compound	space group	case	functional	remark	result	experimental value
Li<sub>9</sub>Fe<sub>5</sub>O<sub>14</sub>	C2	-	r²SCAN+U	-	maximum on-site magnetic moment 3.97 μ_B; magnetic polarization J 0.00 T; FM stabilisation energy against the most favourable competing order -6 meV per magnetic atom	-
Pb<sub>2</sub>(IO<sub>3</sub>)F<sub>3</sub>	C2/m	-	r²SCAN+rVV10	-	enthalpy of formation -1.58 eV atom⁻¹	-
V<sub>2</sub>MoO<sub>6</sub>F<sub>4</sub>	P2<sub>1</sub>	-	r²SCAN+rVV10	-	enthalpy of formation -2.54 eV atom⁻¹	-
LaNi<sub>2</sub>Sn<sub>2</sub>	I4/mmm	-	r2SCAN	-	enthalpy of formation -0.53 eV atom⁻¹	-
AgBiP<sub>2</sub>S<sub>6</sub>	P-1	-	HSE06	-	computed smallest direct gap 2.15 eV	band gap 1.7 eV (powder, 295 K, diffuse reflectance)
double perovskite Rb<sub>2</sub>LiYBr<sub>6</sub>	-	-	r2SCAN	-	shear modulus 11 GPa; Young modulus 27 GPa	-
LiErPtSn	P6<sub>3</sub>mc	-	PBE	4f moments left out	magnetization M 0.00 μ_B/atom	-
CeCo2As2	I4/mmm, tetragonal	-	r2SCAN	-	cell volume per atom 16.6 Å^3/atom	-
aluminium orthoborate	P2<sub>1</sub>/c	-	G₀W₀@r²SCAN, before the exciton	-	computed G₀W₀ quasiparticle gap (excitonic effects neglected) 9.88 eV	-
NiAs-type magnesium telluride	P6<sub>3</sub>/mmc	-	r²SCAN+rVV10	-	magnetization M 0.00 μ_B/atom	-
Cs<sub>2</sub>Pd<sub>2</sub>CrS<sub>4</sub>	Cmcm	-	PBE	-	maximum on-site magnetic moment 3.05 μ_B; magnetic polarization J 0.00 T; FM stabilisation energy against the most favourable competing order -114 meV per magnetic atom	-
EuPdO2	P4/mmm	-	r2SCAN	-	magnetization M 1.63 μ_B/atom	-
Ni<sub>6</sub>GaAl	P4/mmm	-	r2SCAN	-	maximum on-site magnetic moment 0.37 μ_B; magnetic polarization J 0.24 T; magnitude of the spin polarisation P at the Fermi energy 59 %; FM stabilisation energy against the most favourable competing order 28 meV per magnetic atom	-
stannous oxide	Pbca	-	r²SCAN+rVV10	-	density 5.72 g/cc; formation energy with respect to competing phases 63 meV atom⁻¹; energy of cohesion 4.56 eV atom⁻¹	SnO (P4/nmm): cohesive energy 837.1 kJ/mol (enthalpy of atomisation at 298.15 K); SnO (cubic or tetragonal): density 6.446 g/cm³
Ni<sub>2</sub>SiSe	P-6m2	-	PBE	-	shear modulus 51 GPa; Young modulus 135 GPa	-
Hf<sub>2</sub>FeSi<sub>2</sub>	C2/m	double counting: fixed, kelvin: 600	PBEsol+DMFT at 600 K with a fixed double counting, paramagnetic	-	band gap of the paramagnetic state from DMFT 0.0 eV; m*/m<sub>band</sub> (DMFT) 1.2; linear specific-heat coefficient γ (DMFT, per f.u.) 7.0 mJ/(mol K²); largest persistent on-site moment along one axis in the paramagnetic DMFT solution 0.3 μ_B; max. local √⟨m_z²⟩ (DMFT) 1.73 μ_B	-
NaScSe<sub>2</sub>	P2<sub>1</sub>/m	-	r2SCAN	-	optical dielectric constant calculated with r2SCAN 6.41	-
Lu<sub>4</sub>As<sub>2</sub>Te<sub>3</sub>	Immm	-	HSE06	-	computed smallest direct gap 0.77 eV	-
Na<sub>2</sub>Cd	Ibam	-	r²SCAN+rVV10	-	magnetization M 0.00 μ_B/atom	-
SrZnGeH2	P3m1	-	r2SCAN	-	K<sub>0</sub> 51 GPa	-
RbMn2AlO6	P-31m	-	r²SCAN+rVV10	-	density 3.79 g/cc; formation energy with respect to competing phases 14 meV atom⁻¹; energy of cohesion 5.29 eV atom⁻¹	-
Zr<sub>4</sub>Co<sub>2</sub>Cd<sub>2</sub>In<sub>3</sub>	P2/m	-	r2SCAN	-	maximum on-site magnetic moment 0.97 μ_B; magnetic polarization J 0.00 T; magnitude of the spin polarisation P at the Fermi energy 0.0 %; FM stabilisation energy against the most favourable competing order -16 meV per magnetic atom	-
TiNiSi	F-43m	compare: structure	PBEsol	-	E<sub>g</sub> (PBEsol) 0.79 eV	-
Cs<sub>2</sub>MnPdCl<sub>6</sub>	P4/mmm	transition: Néel	PBE force theorem, Monte Carlo	-	Néel temperature from the magnetic force theorem 417 K	-
cubic tungstic oxide	-	-	DD-r²SCANH with spin-orbit coupling	-	lowest direct band-to-band transition energy minus band gap in DD-r2SCANH 1.01 eV	-
GaVMoO<sub>7</sub>	P1	-	PBE	-	cell volume per atom 33.5 Å^3/atom	-
cubic perovskite AgNiF3	Pm-3m	-	HSE06+D3	-	maximum on-site magnetic moment 1.74 μ_B; magnetic polarization J 0.00 T	-
SrPtGe2As	I4mm	-	r2SCAN	-	cell volume per atom 20.9 Å^3/atom	-
sodium ferrite	I-42d	-	r²SCAN+U+rVV10	-	maximum on-site magnetic moment 3.70 μ_B; magnetic polarization J 0.00 T; FM stabilisation energy against the most favourable competing order -279.5 meV per magnetic atom	NaFeO2 (R-3m): saturation moment per atom 1.25 μB (in a saturating field, pulsed-field magnetization to 25 T); NaFeO2 (β, Pna21): ordered moment 4.2 μB (for Fe, 290 K)
YAsOSe2	C2/c	-	r2SCAN	-	cell volume per atom 22.1 Å^3/atom	-
WTe2	P-3m1	-	r²SCAN+rVV10	-	cell volume per atom 26.0 Å^3/atom	-
LiCoSi	P4/nmm	-	PBEsol	-	enthalpy of formation -0.41 eV atom⁻¹	-